Computed values

Task: estimate the r2SCAN meta-GGA result for Cs2MnSnTe4 [Fddd].
Answer: magnetic moment 0.62 μB per atom

Task: estimate the SCAN result for TiOF [#166] (under biaxial strain of +1% in the (0001) plane).
Answer: magnetic moment 0.33 μB per atom

Q: What does PW91 give for Fe3Co3Pd2Ni4 [#8] ([100] axis strained uniaxially by +3.6%)?
A: The magnetic moment is 1.38 μB per atom.

Q: What does DFT (PBEsol) give for YFe3 [#166]?
A: The magnetic moment is 1.20 μB per atom.
Experiment gives YFe3 (R-3m) a saturation moment per atom of 1.31 μB.